NiAs-type VS, at 5 GPa; DFT (r2SCAN); unit cell dimension a: 3.140 angstrom; lattice parameter c: 6.035 angstrom; mass per unit volume: 5.349 g/cm^3; average nearest-neighbor distance: 2.359 angstrom; shortest bond length from S to its first coordination sphere: 2.359 angstrom; distance from sulfur to the furthest atom in its first coordination sphere: 2.359 angstrom; vs expt.: VS (NiAs type, P63/mmc) at ambient pressure: a = 3.34, c = 5.785 Å; VS (hexagonal, P63/mmc) at ambient pressure: density 4.89 g/cm³ (theoretical density)
Mo2Ru3 (P3m1), at 12 GPa; DFT-PBEsol; unit cell dimension a: 2.695 angstrom; lattice parameter c: 21.70 angstrom; mass per unit volume: 12.05 g/cm^3; average nearest-neighbor distance: 2.640 angstrom
CdPb4S2Se3 (#160); DFT-PBEsol; unit cell dimension a: 4.193 angstrom; lattice parameter c: 51.23 angstrom; mass per unit volume: 7.935 g/cm^3; average nearest-neighbor distance: 2.929 angstrom; shortest bond length from Pb to its first coordination sphere: 2.942 angstrom; distance from lead to the furthest atom in its first coordination sphere: 3.041 angstrom
Al2ScLaO6 (#44), +1.6% (001) biaxial strain; DFT (r2SCAN); unit cell dimension a: 5.385 angstrom; lattice constant b: 7.533 angstrom; lattice parameter c: 5.178 angstrom; mass per unit volume: 5.278 g/cm^3; average nearest-neighbor distance: 1.975 angstrom; shortest bond length from Sc to its first coordination sphere: 2.135 angstrom
PdFeTi2Sb2 (#122), at 2.5 GPa; hybrid DFT (HSE06); unit cell dimension a: 5.975 angstrom; lattice parameter c: 11.79 angstrom; mass per unit volume: 7.916 g/cm^3; average nearest-neighbor distance: 2.537 angstrom
Zn5MgSe2Te4 (#156), ε_[1-100] = +1.5%, uniaxial; hybrid DFT (HSE06); unit cell dimension a: 4.307 angstrom; lattice parameter c: 21.05 angstrom; mass per unit volume: 5.059 g/cm^3; average nearest-neighbor distance: 2.586 angstrom; shortest bond length from Te to its first coordination sphere: 2.637 angstrom; distance from tellurium to the furthest atom in its first coordination sphere: 2.795 angstrom
HfGe3O8 (#3); hybrid DFT (HSE06); unit cell dimension a: 4.509 angstrom; lattice constant b: 5.357 angstrom; lattice parameter c: 4.880 angstrom; mass per unit volume: 7.394 g/cm^3; average nearest-neighbor distance: 1.868 angstrom
V2Ni2CoO8 (#64); PBE+U; unit cell dimension a: 6.040 angstrom; lattice constant b: 11.55 angstrom; lattice parameter c: 8.378 angstrom
Ni2Mn3Cr (#38), +1.6% (001) biaxial strain; DFT (r2SCAN); unit cell dimension a: 4.092 angstrom; lattice constant b: 2.454 angstrom; lattice parameter c: 12.80 angstrom; mass per unit volume: 8.632 g/cm^3; average nearest-neighbor distance: 2.435 angstrom; shortest bond length from Mn to its first coordination sphere: 2.407 angstrom
C10H18 (#14), at 0.5 GPa; HSE06+D3; unit cell dimension a: 5.120 angstrom; lattice constant b: 10.21 angstrom; lattice parameter c: 9.087 angstrom; mass per unit volume: 1.155 g/cm^3; average nearest-neighbor distance: 1.095 angstrom; shortest bond length from H to its first coordination sphere: 1.091 angstrom; vs expt.: C10H18 (P21/c): a = 5.264 Å (100 K, synchrotron powder X-ray diffraction, on the paper's own axes)
Pt2NiCo21 (#71), at 6 GPa; DFT-PBEsol; unit cell dimension a: 4.941 angstrom; lattice constant b: 6.969 angstrom; lattice parameter c: 14.82 angstrom; mass per unit volume: 10.97 g/cm^3; average nearest-neighbor distance: 2.438 angstrom; shortest bond length from Ni to its first coordination sphere: 2.413 angstrom
C8H6S2 (#14), ε_[001] = -1.5%, uniaxial; HSE06+D3; unit cell dimension a: 8.593 angstrom; lattice constant b: 5.853 angstrom; lattice parameter c: 8.058 angstrom; mass per unit volume: 1.447 g/cm^3; average nearest-neighbor distance: 1.195 angstrom; shortest bond length from H to its first coordination sphere: 1.079 angstrom; vs expt.: C8H6S2 (P21/c): a = 7.734, b = 5.729, c = 8.933 Å (single crystal, 133 K, single-crystal X-ray diffraction, on the paper's own axes)
CuAl2-type Sn2Fe; DFT-PBEsol; unit cell dimension a: 6.434 angstrom; lattice parameter c: 5.253 angstrom; mass per unit volume: 8.958 g/cm^3; average nearest-neighbor distance: 2.705 angstrom; shortest bond length from Sn to its first coordination sphere: 2.744 angstrom; distance from tin to the furthest atom in its first coordination sphere: 3.407 angstrom; vs expt.: a = 6.5, c = 5.31 Å (CuAl2 type, X-ray diffraction)
NiAs-type AlP (P63/mmc), -0.75% biaxial strain in the (11-20) plane; DFT (r2SCAN); unit cell dimension a: 3.578 angstrom; lattice parameter c: 5.674 angstrom; mass per unit volume: 3.040 g/cm^3; average nearest-neighbor distance: 2.503 angstrom; shortest bond length from P to its first coordination sphere: 2.503 angstrom; distance from phosphorus to the furthest atom in its first coordination sphere: 2.516 angstrom; vs expt.: unstrained AlP (F-43m): density 2.424 g/cm³
NiFr2H4 (#139); hybrid DFT (HSE06); unit cell dimension a: 6.366 angstrom; lattice parameter c: 8.506 angstrom; mass per unit volume: 4.901 g/cm^3; average nearest-neighbor distance: 2.007 angstrom; shortest bond length from Fr to its first coordination sphere: 3.177 angstrom; distance from francium to the furthest atom in its first coordination sphere: 3.177 angstrom
C8H6BrN3O2 (P-1), -2.4% biaxial strain in the (001) plane; r2SCAN+D3(BJ); unit cell dimension a: 4.582 angstrom; lattice constant b: 9.282 angstrom; lattice parameter c: 9.889 angstrom; mass per unit volume: 2.056 g/cm^3; average nearest-neighbor distance: 1.216 angstrom; shortest bond length from Br to its first coordination sphere: 1.894 angstrom